We ran MACE-MPA-0 (machine-learned potential) on CrMo3Ru2 (R-3m) and found that its atomic volume is 14.5 A^3/atom.
We ran PET-OMAD-S (machine-learned potential) on Ga2Sc (Cmcm) and found that its atomic volume is 17.8 A^3/atom. Experimentally, Ga2Sc (Imma) has a volume of 18.06 Å³/atom (diffraction).
When Al5Sb3Te3 (Pmm2) is calculated with r2SCAN, the atomic volume is 31.1 A^3/atom.
We ran rVV10 on AlGaMg3Se6 (R3m) ([1-100] axis strained uniaxially by -1.5%) and found that its atomic volume is 25.2 A^3/atom.
We ran PET-OMAD-S (machine-learned potential) on CaS3Sn (Pnma) and found that its atomic volume is 21.9 A^3/atom.
We ran SevenNet-l3i5 (machine-learned potential) on BaMgS2 (Cmcm) and found that its atomic volume is 26.9 A^3/atom.
When La4Ga4O4Se3S5 (Pm) is calculated with PBEsol, the atomic volume is 18.6 A^3/atom.
When BaHfS3 (R-3c) is calculated with r2SCAN+D3(BJ)-ATM, the atomic volume is 24.4 A^3/atom.
We ran PET-MAD-S 1.6 (machine-learned potential) on Zr4Ti4SiGe3 (I4mm) and found that its atomic volume is 18.2 A^3/atom.
When Mg5S2SeTe2 (R3m) is calculated with PBEsol, the atomic volume is 27.3 A^3/atom.
When Cs2NaTa3O9 (P-3m1) is calculated with r2SCAN, the atomic volume is 13.4 A^3/atom.
We ran PET-OMat-S+D3(BJ) (machine-learned potential) on S4SnTi (P3m1) (biaxial ε∥ = -1%, (0001) plane) and found that its atomic volume is 20.5 A^3/atom.
When Ba2O6SnTi (Amm2) is calculated with r2SCAN, the atomic volume is 13.6 A^3/atom.
When 4H-Au is calculated with PBEsol, the atomic volume is 17.0 A^3/atom. Experiment gives Au (Fm-3m) a volume of 16.96 Å³/atom (diffraction).
When CuO (P42/mmc) is calculated with MACE-MPA-0 (machine-learned potential), the atomic volume is 11.2 A^3/atom. In the lab, CuO (C2/c) shows a volume of 9.85 Å³/atom (diffraction).
When wurtzite BeS (P63mc) is calculated with AM05, the atomic volume is 14.2 A^3/atom.